Na4SiSe4 (Pnma): calculated and measured properties

Volume
- calculated, DFT-r2SCAN: 26.04 Å³/atom
- calculated, r2SCAN+rVV10: 25.41 Å³/atom
- calculated, r2SCANh: 26 Å³/atom
- measured: 25.83 Å³/atom (294 K, diffraction)